Ra$_2$HoNbO$_6$ in Fm$\bar{3}$m | r2SCAN | high-frequency dielectric constant ε$_∞$ (r2SCAN) 4.50
ordered CdSe$_{0.8}$S$_{0.2}$ in P3m1, point defect Cu$_{Cd}$ | the study of a defect (r2SCAN+rVV10, against HSE06's band edges, with one trapped carrier's self-interaction removed) | mid-gap defect formation energy in the most favourable chemical-potential limit 0.43 eV
Bi$_{15}$GaZr$_8$O$_{40}$ in P1 | r2SCANh | volume per atom 13 Å3/atom
SrCo$_2$Al$_9$ in P6/mmm | r2SCAN | magnetic moment per atom 0.0 μB/atom
cubic double perovskite Sr$_2$AlSbO$_6$ | HSE06 | calculated band gap 4.2 eV
GdMnO$_4$ in I4$_1$/amd | r2SCAN+U | calculated band gap 1.8 eV
Li$_4$Sr$_3$La$_5$O$_{12}$ in Pm | r2SCAN+rVV10 | shear modulus 61 GPa | Young's modulus E 156 GPa
HfAuGa (11$\bar{2}$0) in P$\bar{6}$m2, slab: large | r2SCAN | ΔE_F* (r2SCAN) -2.252 eV
Be$_8$Sn$_7$GeAs$_{16}$ in I$\bar{4}$ | r2SCANh | magnetic moment per atom 0.0 μB/atom
La$_3$GaO$_6$ in Cmc2$_1$ | HSE06 | calculated band gap 5.5 eV
Hg$_2$CdSeS$_2$ (1 1 0) in Cmc2$_1$ | r2SCAN | E$_{surf}$ 0.2 J m⁻²
K$_7$Ca$_8$PbBi$_8$Cl$_{48}$ in P$\bar{1}$ | HSEsol | mass density 3.00 g/cc | energy relative to the most stable decomposition products 27 meV per atom
TiV$_3$N$_4$ in Pm$\bar{3}$m | r2SCAN | volume per atom 9 Å3/atom
Hf$_2$BBi in P6$_3$/mmc | r2SCAN+rVV10 | calculated band gap 0.0 eV
LaAg$_2$Si$_2$ in I4/mmm | r2SCAN | volume per atom 20 Å3/atom; vs lab value: volume = 19.63 Å³/atom (diffraction)
InAl$_2$P$_3$ in Cc | DD-RSH-CAM with spin-orbit coupling | calculated band gap 2.4 eV
II-Ni$_4$Nb$_2$O$_9$ | r2SCAN+U+rVV10 | largest local moment 1.67 μ_B | μ$_{0M}$ 0.00 T | ferromagnetic stabilization energy relative to the lowest competing magnetic order -16 meV per magnetic atom
Ni$_2$FeSbO$_6$ in R3 | r2SCAN+U | mass density 6.20 g/cc | energy relative to the most stable decomposition products 21 meV per atom
Li$_2$MgGeO$_4$ (lithium magnesium germanate) in Pc | derived from HSE06, and from the study of self-trapping (r2SCAN, with the carrier's self-interaction removed), with any spin-orbit correction | calculated E$_g$ (incl. any SOC shift) − STH level depth 3.58 eV
cubic double perovskite strontium aluminum niobate | r2SCAN+rVV10 | mass density 5.54 g/cc | cohesive energy per atom 6.52 eV atom⁻¹
Na$_3$Ca$_3$AlP$_4$ in P6$_3$mc, point defect Pd$_{Al}$ | r2SCAN, against HSE06's band edges | donor depth below E$_c$ 1.47 eV | energy of the defect's acceptor level (E$_{VBM}$ = 0) 0.97 eV | min(E$_T$ − E$_V$, E$_C$ − E$_T$) for the deepest defect level 0.94 eV
defect chalcopyrite manganese thiogallate | r2SCAN+rVV10 | calculated band gap 2.5 eV; vs lab value: band gap = 3.75 eV (single crystal, along c, spectroscopic ellipsometry)
Al$_4$GeC$_4$ in P6$_3$mc | r2SCAN | largest principal effective mass of holes 18 m_e | energy separation to the next band at the valence band maximum 0.00 eV | smallest energy separation to the next band among states near the valence band maximum 0.00 eV | energy separation between the VBM and the opposite-spin valence band edge 0.00 eV
Mn$_3$Si (trimanganese silicide) in I4/mmm | r2SCAN | volume per atom 12 Å3/atom; vs lab value: Mn3Si (Fm-3m): volume = 11.67 Å³/atom (diffraction)
Sr3Ga3NbSi2O14 in P321 | r2SCAN | formation energy -2.9 eV atom⁻¹
In$_6$WO$_{12}$ in R$\bar{3}$ | r2SCAN | formation energy -1.9 eV atom⁻¹
NaAlO2 in Pna21 | HSE06 | calculated minimum direct band gap 5.74 eV
Sc$_2$HfTaN$_4$ in P$\bar{6}$m2 | r2SCAN (remark: the magnetic order is undecided) | magnetic moment per atom 0.1 μB/atom
MgSb$_2$O$_6$ (magnesium antimonate) in P4$_2$/mnm, (1 0 1) face | r2SCAN | E$_{surf}$ 1.6 J m⁻²
monoclinic lanthanum tantalate | r2SCAN | formation energy -3.5 eV atom⁻¹
MoSi2-type Au$_2$Al, non-spin-polarized | r2SCAN | volume per atom 16 Å3/atom
Ba$_3$GeO$_4$ in Pmn2$_1$ | r2SCAN | high-frequency dielectric constant ε$_∞$ (r2SCAN) 4.15